DFT results

compound & space group & system & functional & remark & formation energy [eV per atom] & observed \\
\hline
Zn4TaNbO9 & P3c1 & - & MACE-MPA-0 (machine-learned potential) & - & -2.1 & - \\
Cs5CoSeO2 & P4/mmm & - & MS-PBEl & - & -1.0 & - \\
Be2BaNa2F8 & R-3m & - & SG4 & doubtful: it includes the strain energy of another functional's geometry & -3.2 & - \\
Cd3Pt4Mn & Pmmm & - & MACE-MPA-0 (machine-learned potential) & - & -0.3 & - \\
TiZrCN & R3m & - & hybrid DFT (HSE06) & doubtful: it includes the strain energy of another functional's geometry & -1.4 & - \\
SnSr2H8 & C2/m & - & DFT (LDA) & doubtful: it includes the strain energy of another functional's geometry & -0.2 & - \\
wurtzite CdS & P63mc & - & optB86b-vdW & - & -0.7 & formation enthalpy = -162 kJ/mol, or -0.84 eV/atom (α (hexagonal), 298 K) \\
GaAu2Ni3 & Cmmm & - & DFT (r2SCAN) & - & -0.1 & - \\
Co2FeNi6 & C2/m & - & MACE-MPA-0 (machine-learned potential) & - & 0.0 & - \\
In2Pt3CuCe4 & Amm2 & - & DFT (r2SCAN) & - & -0.9 & - \\
In2AlGa3Hg2 & Immm & - & DFT (PBEsol) & - & 0.1 & - \\
CBr3F3Si & C2/m & - & r²SCAN+SOC & doubtful: it includes the strain energy of another functional's geometry & -1.4 & - \\
Mo2P (dimolybdenum phosphide) & I4/mcm & - & hybrid DFT (HSE06) & - & -0.3 & - \\
Sn2Cd3S3Te2 & R3m & - & hybrid DFT (HSE06) & doubtful: it includes the strain energy of another functional's geometry & -0.4 & - \\
ZrSiO4 (zirconium silicate) & Pmmm & - & r²SCAN+rVV10 & doubtful: it includes the strain energy of another functional's geometry & -3.0 & ZrSiO4 (I41/amd): formation enthalpy = -2024 kJ/mol, or -3.496 eV/atom (298 K, NIST-JANAF thermochemical tables) \\
TiZrSrBaO6 & P4mm & - & SevenNet-0 (machine-learned potential) & - & -3.2 & - \\
RhAgK2Cl6 & Fm-3m & - & hybrid DFT (HSE06) & - & -1.3 & - \\
Ga2AlCu3Te6 & Cm & Cm order with 40% unlike pairs & BEEF-vdW & doubtful: it includes the strain energy of another functional's geometry & -0.2 & - \\
Pb4BeSSe4 & I4/m & - & PET-MAD-S 1.6 (machine-learned potential) & - & -0.5 & - \\
RuNiSrGe2 & I-4m2 & - & DFT (PBEsol) & - & -0.5 & - \\
Pb3RhBa & I4mm & - & vdW-DF-C09 & - & -0.4 & - \\
Sn4WS8Se2 & P3m1 & - & r²SCAN+rVV10 & - & -0.5 & - \\
CuSbS & Pmn21 & - & DFT (r2SCAN) & - & -0.1 & - \\
Sc6MnAs2 & P-62m & - & mBEEF & doubtful: it includes the strain energy of another functional's geometry & -0.7 & - \\